PET-OMAD-S (machine-learned potential) predicts that BaGeP$_{2}$ in I-42d, #122 has a volume per atom of 25 Å^3/atom.
rigid-ion Morse (force field) gives ordered Ba$_{0.25}$Sr$_{0.25}$Ca$_{0.5}$Zr$_{0.5}$Ti$_{0.5}$O$_{3}$ in R3m, #160 a volume per atom of 13 Å^3/atom.
DFT-r2SCAN gives ordered Ba$_{0.5}$Sr$_{0.5}$Mg$_{2}$Ti$_{2}$O$_{7}$ in Cm, #8 a volume per atom of 11 Å^3/atom.
DFT-PBEsol gives ordered In$_{0.5}$Ga$_{0.5}$B$_{2}$As$_{3}$ in Cm, #8 (remark: doubtful: it relaxed to a cell whose proportions differ from the given one's by over 8%) a volume per atom of 17 Å^3/atom.
r2SCAN+rVV10 gives Ti$_{3}$Fe$_{2}$Pd in P4/mmm, #123 a volume per atom of 14 Å^3/atom.
MACE-MPA-0 (machine-learned potential) predicts that Y7ScO12 in Pm has a volume per atom of 13 Å^3/atom.
DFT-r2SCAN predicts that Cd$_{2}$Zn$_{4}$S$_{2}$TeSe$_{3}$ in Cm, #8 has a volume per atom of 25 Å^3/atom.
SevenNet-l3i5 (machine-learned potential) gives Co$_{2}$NiAl$_{4}$ in R3m, #160 a volume per atom of 13 Å^3/atom.
DFT-r2SCAN predicts that ordered Sc$_{2}$Hf$_{1.5}$Zr$_{1.5}$Co$_{2}$ in P-1, #2 has a volume per atom of 19 Å^3/atom.
r2SCAN+rVV10 predicts that SnAs2Te4 in C2/m has a volume per atom of 29 Å^3/atom.
DFT-r2SCAN gives ordered In$_{0.4}$Ga$_{0.6}$As$_{0.2}$Sb$_{0.8}$ in R3m, #160 a volume per atom of 30 Å^3/atom.
DFT-PBEsol predicts that ScInMnMoO6 in R3 has a volume per atom of 12 Å^3/atom.
PET-OMat-S (machine-learned potential) gives In$_{2}$GeS$_{5}$ in P1, #1 a volume per atom of 30 Å^3/atom.
As measured, TaVO5 (Pnma) has a volume of 16.19 Å³/atom (diffraction). DFT-r2SCAN gives TaVO$_{5}$ in P-1, #2 a volume per atom of 11 Å^3/atom.
MACE-MPA-0 (machine-learned potential) predicts that MoNiB$_{2}$ in Pnma, #62 has a volume per atom of 9 Å^3/atom.
Stillinger-Weber (force field) gives ordered Cd$_{0.2}$Hg$_{0.8}$Se$_{0.4}$S$_{0.6}$ in C2, #5 a volume per atom of 26 Å^3/atom.